Calculated properties

- NbN in P-62m, No. 189: DFT (PBEsol) incompressibility 306 GPa; vs measured: NbN (hexagonal epsilon-NbN, P63/mmc): bulk modulus 373.3 GPa (ceramic, 300 K, ultrasonic interferometry)
- GdBiO3 in Cc: r2SCAN meta-GGA incompressibility 109 GPa
- Sc6MnNi in Amm2: r2SCAN meta-GGA formation energy per atom -0.12 eV per atom
- Mn4GeSe2 in C2/m: r2SCAN meta-GGA formation energy per atom -0.46 eV per atom
- BiAgSr in Pnma, No. 62: r2SCAN+rVV10 formation energy per atom -0.71 eV per atom
- Al2Be3Rh4Co2 in R-3m, No. 166: r2SCAN meta-GGA magnetic moment 0.00 μB/atom
- RuCa2O5 in P2_1/c, No. 14: r2SCAN meta-GGA magnetic moment 0.25 μB/atom
- TiVN2 in Pmmn: r2SCAN meta-GGA formation energy per atom -1.62 eV per atom
- MoNbAlO7 in P2_1, No. 4: r2SCAN+rVV10 magnetic moment 0.00 μB/atom
- BaLi2Cl4 in I422, No. 97: r2SCAN0 theoretical bandgap 7.57 eV
- AuRuF7 in P-1: r2SCAN+rVV10 crystallographic density Dx 5.72 g/cc, decomposition energy (negative if stable) 65 meV/atom, E_coh per atom 3.44 eV per atom
- Au2Pd2Mn in C2/m, No. 12, double counting: fixed, bands: r2scan, kelvin: 600: r2SCAN+DMFT at 600 K with a fixed double counting, paramagnetic charge gap of the paramagnetic DMFT solution 0.0 eV, maximum persistent local magnetic moment along one axis in the paramagnetic state (DMFT) 4.05 μB, largest equal-time local moment ⟨m_z²⟩^(1/2) from dynamical mean-field theory (DMFT) 4.14 μB